As measured, Ca2CuO3 (Immm) has a volume of 12.56 Å³/atom (diffraction). With optB86b-vdW, we obtain for Ca2CuO3 (Immm) a volume of 12.4 Å³ per atom. As measured, TlGaTe2 (I4/mcm) has a volume of 30.48 Å³/atom (diffraction). With r2SCAN, we obtain for thallium gallium ditelluride (I4/mcm) a volume of 31.8 Å³ per atom. In the lab, TlTaS3 (Pnma) shows a volume of 22.97 Å³/atom (diffraction). With HSE06, we obtain for TlTaS$_{3}$ (Pnma) a volume of 24.1 Å³ per atom. In the lab, KBaB5O9 (P21/c) shows a volume of 12.29 Å³/atom (296 K, diffraction). Calculations on KBaB$_{5}$O$_{9}$ (P2$_{1}$/c) with HSE06+D3 yield a volume of 12.1 Å³ per atom. Experiment gives Ag8GeS6 (Pna21) a volume of 19.99 Å³/atom (diffraction). Calculations on argyrodite Ag$_{8}$GeS$_{6}$ with revTPSS (remark: it relaxed far from the starting structure) yield a volume of 19.3 Å³ per atom. Calculations on gamma-InSe (R3m) with LAK yield a volume of 32.0 Å³ per atom. Measurements on BaIn2O4 (P21/c) find a volume of 14.68 Å³/atom (diffraction). Calculations on BaIn2O4 (P21/c) with r2SCAN yield a volume of 14.9 Å³ per atom. In experiments on LiV3O8 (P21/m), the volume is 11.48 Å³/atom (diffraction). With r2SCAN, we obtain for lithium trivanadate (P2$_{1}$/m) a volume of 11.2 Å³ per atom. Measurements on Ni3P (I-4) find a volume of 10.98 Å³/atom (diffraction). With r2SCAN-L, we obtain for trinickel phosphide (I-4) a volume of 10.9 Å³ per atom. In the lab, Mg10Si3O14(OH)4 (Pnn2) shows a volume of 8.94 Å³/atom (diffraction). Calculations on Mg$_{10}$Si$_{3}$O$_{14}$(OH)$_{4}$ (Pnn2) with PBE0 yield a volume of 8.9 Å³ per atom. Experimentally, ZrSi2 (Cmcm) has a volume of 16.71 Å³/atom (diffraction). Calculations on zirconium disilicide (Cmcm) with SCAN yield a volume of 16.7 Å³ per atom. Calculations on chalcopyrite lithium gallium ditelluride with PBE yield a volume of 30.7 Å³ per atom. Experiment gives Sm2O3 (C2/m) a volume of 14.97 Å³/atom (diffraction). With AM05, we obtain for B-type samarium(III) oxide a volume of 14.7 Å³ per atom. As measured, ScCu (Pm-3m) has a volume of 17.26 Å³/atom (diffraction). Calculations on B2 ScCu (Pm-3m) with LDA yield a volume of 15.9 Å³ per atom. When Mn2O3 (Pbca) is measured, the volume is 10.43 Å³/atom (diffraction). Calculations on alpha-dimanganese trioxide (Pbca) with r2SCAN+D3 yield a volume of 10.3 Å³ per atom. In experiments on SrAl2O4 (P21), the volume is 13.71 Å³/atom (diffraction). Calculations on α-strontium monoaluminate with vdW-DF3-opt2 yield a volume of 13.7 Å³ per atom.